formula & space group & system & theory & volume [Å3/atom] & experiment \\
\hline
α-CrO4Sr2 & - & - & r²SCAN & 12.8 & CrO4Sr2 (Pna21): volume 14.80 Å³/atom (diffraction) \\
Ag5AlS4 & P212121, orthorhombic & - & r2SCAN+rVV10 & 19.9 & - \\
AlNi4PSe4 & P3m1, trigonal & - & r2SCAN+rVV10 & 17.8 & - \\
Co3DyMn2 & P63mc, hexagonal & - & r²SCAN & 14.6 & - \\
AlCo4Fe2Ge & Amm2, orthorhombic & - & r²SCAN & 11.5 & - \\
Cu2Se & P4212, tetragonal & - & r2SCAN+rVV10 & 17.9 & Cu2Se (F-43m): volume 16.60 Å³/atom (diffraction) \\
HfNiSe4 & P2, monoclinic & non-spin-polarized & r2SCAN+rVV10 & 21.1 & - \\
GeMo2Te5 & R3m, rhombohedral & - & optB86b-vdW & 26.6 & - \\